crystal & space group & system & functional & result & observed \\
\hline
Ta$_2$Nb$_3$CN$_4$ & Cm, no. 8 & - & PET-MAD-S 1.6 (machine-learned potential) & G$_{VRH}$ 207.6 GPa; polycrystalline Young's modulus (Hill) 493.1 GPa & - \\
Ga$_2$AlAs$_3$ & Cc, no. 9 & - & GGA-PBE & CBM effective mass 0.06 mₑ & - \\
Sr$_2$InTaO$_6$ & P4/mmm, no. 123 & lattice fixed to that of Sr$_2$InVO$_6$ & r²SCAN & computed E$_g$^dir 2.681 eV & unstrained Sr2InTaO6 (P21/c): band gap 3.84 eV (powder, diffuse reflectance) \\
rhenium & P6$_3$/mmc, no. 194 & uniaxially strained by +2% along [0001] & GGA-PBEsol & density of states within about 0.2 eV of the Fermi energy 0.685 states/eV per atom; average band velocity magnitude at E$_F$ 5.686 10⁵ m/s; strain-induced change in total energy 10.39 meV atom⁻¹; longitudinal stress in uniaxial tension (+) or compression (−) 11.63 GPa & - \\